DFT-PBEsol run on TaFeSe4, 2D form finished: DOS within ~0.2 eV of E_F = 0.296 states/eV per atom
MACE-MPA-0 (machine-learned potential) run on BiAuCs2I6 (P4/mmm) finished: mean atomic volume = 47.3 Å3/atom
DFT-PBEsol run on diopside (MgCaSi2O6) (C2/c) finished: static ε_r = 8.6 [measured: static permittivity = 8.02 (diopside, 298 K)]
PBE+D3(BJ) run on AlGaIn2N4 (P3m1), P3m1-type order, 10% pairs of dissimilar atoms (remark: doubtful: it includes the strain energy of another functional's geometry) finished: enthalpy of formation = -0.42 eV/atom
PET-OMat-S (machine-learned potential) run on Ti4GaC2Bi (P-6m2), uniaxial strain ∥ [0001]: -0.75% finished: mean atomic volume = 14.9 Å3/atom
DFT (LDA) run on CoNb (Pm-3m) finished: DOS within ~0.2 eV of E_F = 1.686 states/eV per atom, mean magnitude of the group velocity on the Fermi surface = 3.509 10⁵ m/s, maximum spin magnetic moment on a single atom = 0.000 μ_B
rVV10 run on Sc2Ge2Te5 (P-3m1) finished: lowest optical phonon frequency at Γ (imaginary shown as negative) = -28.80 1/cm
DFT-PBE run on cubic SrZrO3 (Pm-3m) finished: electron effective mass m* = 0.51 m_0
DFT-PBEsol run on Ge3Si3N8 (R3), -3% biaxial strain in the (0001) plane finished: energy relative to the unstrained structure = 31.87 meV atom⁻¹, mean in-plane stress σ_∥ (positive = tensile) = -16.48 GPa
WC run on IrAg (P-6m2) finished: DOS within ~0.2 eV of E_F = 1.256 states/eV per atom
PET-OMat-S (machine-learned potential) run on Ni5CoFeMn (Pmm2), +2.4% equibiaxial strain in (001) finished: mean atomic volume = 11.3 Å3/atom
MACE-MPA-0 (machine-learned potential) run on CuRb2SbCl6 (P-3m1), pressure: 1.5 GPa finished: mean atomic volume = 27.7 Å3/atom
PET-OMAD-S (machine-learned potential) run on ZrHf2CN2 (Imm2) finished: enthalpy of formation = -1.69 eV/atom
PW91 run on layered hexagonal AlN, initialized in the P63/mmc phase finished: polycrystalline transverse sound velocity = 5.993 km s⁻¹, θ_D from elastic constants = 921.4 K [measured: AlN (P63mc): transverse speed of sound = 6360 m/s, Debye temperature = 1150 K (298 K)]
DFT-PBEsol run on InRbCs2F6 (Fm-3m) finished: mean atomic volume = 21.0 Å3/atom
MACE-MPA-0 (machine-learned potential) run on tetragonal TaRbO3 finished: energy difference ΔE with respect to the Amm2 phase = 0.18 meV atom⁻¹
DFT-PBE run on CaBaNI (Pmm2) finished: mean atomic volume = 34.5 Å3/atom
DFT-PBEsol run on Bi2O2Se (I4/mmm), ε = +1.5% along [001], all other strain components zero finished: calculated min. direct gap = 1.241 eV
DFT-r2SCAN run on W2Ta5C7 (R-3m), pressure: 5 GPa finished: unit cell dimension a = 3.122 Å, length of lattice vector c = 53.48 Å, mass density = 14.97 g cm⁻³, mean distance to the closest neighbouring atom = 2.195 Å, minimum first-shell coordination distance d_min of C = 2.153 Å, maximum distance from C to its first-shell neighbors = 2.229 Å
DFT-PBE run on fergusonite TaLuO4 (C2/c) finished: mean atomic volume = 12.2 Å3/atom [measured: TaLuO4 (P2/c): volume = 11.92 Å³/atom (diffraction)]
DFT-PBEsol run on ZrVMoSi6 (P2) finished: enthalpy of formation = -0.56 eV/atom
DFT-PBEsol run on AgIn2Sn2 (I4/mmm), +2% uniaxial strain along [110] (remark: doubtful) finished: energy relative to the unstrained structure = 1.282 meV atom⁻¹
DFT-PBE run on Zr2PbCaO6 (P4/mmm) (remark: doubtful: it includes the strain energy of another functional's geometry) finished: enthalpy of formation = -2.77 eV/atom
DFT-PBEsol run on Ga7YN8 (Cmmm) finished: DOS within ~0.4 eV of E_F = 0.023 states/eV per atom
DFT-r2SCAN run on BiAuLi2 (F-43m) finished: DOS within ~0.2 eV of E_F = 0.110 states/eV per atom
LDA (VWN) run on CoCdO2 (Pmmm) (remark: doubtful: the run may have ended in a false, metastable or unconverged electronic or spin state) finished: DOS within ~0.4 eV of E_F = 0.933 states/eV per atom
DFT-PBE run on WCoNi2Si8 (P2/m) finished: mass density = 5.730 g cm⁻³, mean distance to the closest neighbouring atom = 2.346 Å, unit cell dimension a = 7.152 Å, lattice parameter b = 3.662 Å, length of lattice vector c = 7.201 Å, lattice angle β of the conventional cell = 116.0 degrees
DFT-r2SCAN run on RuWN2 (P6_3/mmc) finished: DOS within ~0.2 eV of E_F = 0.755 states/eV per atom
DFT-PBE run on HfAl2SrO6 (Imm2), +1% equibiaxial strain in (100) finished: maximum distance from Al to its first-shell neighbors = 2.113 Å, out-of-plane strain normal to (100) = -0.583 %
PET-OMat-S (machine-learned potential) run on Ge9SnSi2 (Cm), uniaxial strain ∥ [010]: +1.5% finished: mean atomic volume = 24.4 Å3/atom
PBE0@PBE run on AlGa5P3As3 (P3m1), at 4.5 GPa finished: calculated band gap E_g = 2.53 eV
DFT-PBE run on MoV2N3 (Immm), in the unit cell of Ti2MoN3 finished: DOS within ~0.2 eV of E_F = 0.890 states/eV per atom, spin polarization ratio near the Fermi energy = 42.40 %, maximum spin magnetic moment on a single atom = 0.751 μ_B